Computed values

- V3NbHf2N6 (space group P3m1, No. 156): MACE-MPA-0 (machine-learned potential) lowest ω_opt(Γ) (< 0 if imaginary) 61.37 cm^-1
- RbBeP (space group P6_3/mmc, No. 194): optPBE-vdW lowest ω_opt(Γ) (< 0 if imaginary) 58.28 cm^-1
- CoCu5 (space group P2/m, No. 10): DFT (PBEsol) lowest ω_opt(Γ) (< 0 if imaginary) 105.2 cm^-1
- Ba2IrCoCd4 (space group Amm2, No. 38): SevenNet-l3i5 (machine-learned potential) lowest ω_opt(Γ) (< 0 if imaginary) 46.08 cm^-1
- LuRu2GeC (space group Cmcm, No. 63): PET-OMat-S (machine-learned potential) lowest ω_opt(Γ) (< 0 if imaginary) 75.88 cm^-1
- PbSnZnSe3 (space group P21/m): SevenNet-0 (machine-learned potential) lowest ω_opt(Γ) (< 0 if imaginary) 24.96 cm^-1
- C16H10O4S10 (space group P-1, No. 2), at 1 GPa: HSE06+D3(BJ) (remark: doubtful: the cell isn't fully relaxed) lowest ω_opt(Γ) (< 0 if imaginary) 33.31 cm^-1
- vacancy-ordered double perovskite rubidium hexachloroplatinate (space group Fm-3m, No. 225), +1% biaxial strain in the (001) plane, other dimensions held: r2SCAN meta-GGA lowest ω_opt(Γ) (< 0 if imaginary) 45.88 cm^-1, average ε∞ 3.049, static refractive index n(0) averaged over directions 1.746, optical birefringence (extraordinary minus ordinary) 0.001; vs measured: unstrained Rb2PtCl6 (Fm-3m): refractive index 1.817 (powder, at 589 nm, grain immersion in white light)
- Fe2AlSi (space group P4/mmm, No. 123): MACE-MPA-0 (machine-learned potential) lowest ω_opt(Γ) (< 0 if imaginary) 191.7 cm^-1
- Ti2Al3 (space group I4/mmm): DFT (PBEsol) lowest ω_opt(Γ) (< 0 if imaginary) 120.9 cm^-1
- BaZnPbGa2 (space group Imm2, No. 44): HSE06 hybrid DFT lowest ω_opt(Γ) (< 0 if imaginary) 35.91 cm^-1
- B6Sb (space group R-3m): PET-OMAD-S (machine-learned potential) lowest ω_opt(Γ) (< 0 if imaginary) 158.9 cm^-1
- VRuCu2 (space group P4/mmm): DFT (PBEsol) lowest ω_opt(Γ) (< 0 if imaginary) 165.2 cm^-1
- ZrV2S (space group Cmcm, No. 63): DFT (PBEsol) lowest ω_opt(Γ) (< 0 if imaginary) 147.9 cm^-1
- Pt7Co (space group Fm-3m, No. 225): PET-OMat-S (machine-learned potential) lowest ω_opt(Γ) (< 0 if imaginary) 60.40 cm^-1
- MoPd3Te2Se6 (space group P1, No. 1): PET-OMAD-S (machine-learned potential) lowest ω_opt(Γ) (< 0 if imaginary) 52.62 cm^-1
- Sc2CrAg (space group P4/mmm, No. 123): SevenNet-0 (machine-learned potential) lowest ω_opt(Γ) (< 0 if imaginary) 101.0 cm^-1
- SrZnSn (space group P-6m2, No. 187): MACE-MPA-0 (machine-learned potential) lowest ω_opt(Γ) (< 0 if imaginary) 71.75 cm^-1
- Y2WCo2 (space group Immm, No. 71): PET-OMat-S (machine-learned potential) lowest ω_opt(Γ) (< 0 if imaginary) 111.0 cm^-1
- Sc2Ir11AuIn2 (space group I4/mmm): PET-OMat-S (machine-learned potential) lowest ω_opt(Γ) (< 0 if imaginary) 67.51 cm^-1
- BaSr2Bi2O6 (space group I4/mmm): DFT (PBEsol) lowest ω_opt(Γ) (< 0 if imaginary) -74.35 cm^-1
- rorisite (CaFCl) (space group P4/nmm), -2.4% biaxial strain in the (001) plane: PET-OMAD-S (machine-learned potential) lowest ω_opt(Γ) (< 0 if imaginary) 142.9 cm^-1
- CBr2Se4 (space group Pna2_1, No. 33), at 1 GPa: r2SCAN+D3(BJ) lowest ω_opt(Γ) (< 0 if imaginary) 20.00 cm^-1
- FrLiHgS2 (space group I-4m2): PET-MAD-S 1.6 (machine-learned potential) lowest ω_opt(Γ) (< 0 if imaginary) 40.98 cm^-1